Calculated properties

1. BaScAuSe3 (space group P2_1/m), neutral gold antisite on the selenium site (Au(Se)) (next to 3 Au, 2 Ba and 1 Sc), 24-site supercell: HSE calculated largest energy gap near the Fermi level 0.456 eV, calculated energy separation between the highest filled and lowest empty states 0.000 eV
2. TaW5Mo (space group Fmm2): r²SCAN cell length a 3.179 Å, lattice parameter b 4.510 Å, lattice parameter c 31.47 Å
3. CaCu2Zn9 (space group P6/mmm), neutral copper-site vacancy (V(Cu)), vs. pure elements, 36 atoms/cell: PET-OMAD-S (machine-learned potential) energy of formation 0.83 eV
4. Y5CN4 (space group R-3m), (11-20) surface, 6.9 Å film: HISS (remark: doubtful) calculated minimum direct energy gap 0.987 eV
5. AsS2 (space group P2_1): r²SCAN+rVV10 cell length a 7.161 Å, lattice parameter b 10.02 Å, lattice parameter c 7.919 Å, angle between the a and c axes of the conventional cell 106.2 degrees; vs measured: a = 7.916, b = 9.937, c = 7.118 Å (on the paper's own axes)
6. URuSi (space group Pnma), Lu substituting for U, 1 in 8: HSE spin polarisation of the electronic states near the Fermi level 2.31 %, total spin magnetic moment of the cell 13.05 μB, max. atomic spin moment ms 1.858 μB
7. Cs3CrF6 (space group Fm-3m): r²SCAN+rVV10 effective mass of electrons 1.75 m_e
8. BPSe4 (space group I-4): GGA-PBEsol Debye temperature from elastic constants 250.8 K
9. Sc3GaCN (space group P-3m1), germanium dopant on a gallium site (Ge(Ga)), on 1 of 6 sublattice sites: GGA-PBEsol electronic DOS in a window of about ±0.4 eV centered on the Fermi energy 0.549 states/eV per atom
10. V2CuGa (space group P2_1/m), (010) face, 6.2 Å thick film: GGA-PBEsol work function φ 4.08 eV
11. Mg4RhNi (space group P4/mmm), (110) face, 8.8 Å thick film: HSEsol (remark: doubtful) electronic DOS in a window of about ±0.2 eV centered on the Fermi energy 0.322 states/eV per atom
12. Zr3Pd12In (space group P4/mmm): SG4 electronic DOS in a window of about ±0.4 eV centered on the Fermi energy 0.204 states/eV per atom
13. Ti3Sn (space group Pm-3m), Pb substituting for Sn, 1 in 8: LDA (remark: doubtful: it includes the strain energy of another functional's geometry) energy of substitution 0.91 eV
14. Ni8Ge (space group I4/mmm), neutral nickel-site vacancy (V(Ni)) (next to 1 Ge and 11 Ni), 27-site supercell: BEEF-vdW (remark: doubtful: the average over energy may be far from the value at the Fermi level itself, and can even change the other way) spin polarisation of the electronic states near the Fermi level -35.41 %
15. Ni2Au3CuSn6 (space group P-31m), (11-20) face, 3.6 Å thick film: r²SCAN surface energy σ 0.77 J/m²
16. gamma2-Mn5Al8, antimony dopant on an aluminum site (Sb(Al)) (next to 7 Al and 5 Mn), on 1 of 16 sublattice sites: GGA-PBEsol (remark: doubtful: the cells may be in different spin or electronic states, so their differences needn't come from the stated change) spin polarisation of the electronic states near the Fermi level -6.47 %, total spin magnetic moment of the cell 1.719 μB, max. atomic spin moment ms 1.065 μB
17. ordered PtSe1.6Te0.4 (space group P-3m1), neutral selenium-site vacancy (V(Se)) (site 4 of 4), 45-site supercell: r²SCAN+D3(BJ) electronic DOS in a window of about ±0.4 eV centered on the Fermi energy 0.308 states/eV per atom
18. ZrTi2Nb2N5 (space group I4mm), (110) surface, 6.5 Å film: GGA-PBEsol (remark: doubtful) electronic DOS in a window of about ±0.2 eV centered on the Fermi energy 0.438 states/eV per atom
19. ZnSb2 (space group P2_1/c), (100) face, 9.8 Å thick film: r²SCAN electron affinity (EA) 3.68 eV
20. TiCo2Pt (space group P42/mmc), neutral H interstitial, 32-atom cell, from the pure elements: GGA-PBEsol energy of formation -0.36 eV
21. CuZn2Al (space group Pmmn), (100) face, 6.4 Å thick film: r²SCAN+rVV10 surface energy σ 0.86 J/m²
22. La2Rh2Au (space group P4/mbm), (100) face, 11.1 Å thick film: r²SCAN work function φ 2.85 eV
23. BaCuGa2 (space group Cmcm): GGA-PBEsol mean atomic volume 22.0 Å^3/atom
24. Y3Pd3Ag2 (space group P63/mcm), neutral Y-on-Pd antisite, 32-atom cell: GGA-PBEsol electronic DOS in a window of about ±0.4 eV centered on the Fermi energy 0.642 states/eV per atom